Calculated properties

When rubidium tungsten fluoride (Rb2WF6) [P-3m1, No. 164] is calculated with r2SCAN+U (remark: the magnetic order is undecided), the net moment is 0.22 μB per atom.

When strontium europium cobalt arsenide (SrEuCo4As4) [Cmmm, No. 65] is calculated with HSE06, the theoretical band gap is 0.00 eV.

We ran r2SCAN+rVV10 on manganese tin oxide (MnSnO4) [I41md, No. 109] and found that its net moment is 0.00 μB per atom.

We ran DD-RSH-CAM with spin-orbit coupling on NaGe2Cl5 [C2] and found that its theoretical band gap is 5.45 eV.

We ran HSE06 on gahnite (zinc aluminate) and found that its volume is 9.4 Å³ per atom. When it is measured, the volume is 9.44 Å³/atom (diffraction).

We ran HSE06 on MgGeP2 [P-4m2] and found that its theoretical least direct gap is 1.05 eV and its density is 3.01 g/cm³. Experiment gives MgGeP2 (sphalerite, F-43m) a band gap of 2.0 eV and a density of 2.92 g/cm³ (298 K, X-ray).

When LaIrAs [I41md] (compare: mixture) is calculated with LDA, the volume in LDA is 21.12 Å³ per atom and the formation energy in LDA is -1.015 eV per atom.

We ran r2SCAN on K2Pt2Bi [Immm] and found that its density is 8.13 g/cm³, its cohesive energy is 3.34 eV/atom and its states at Fermi level is 0.64 per eV per atom.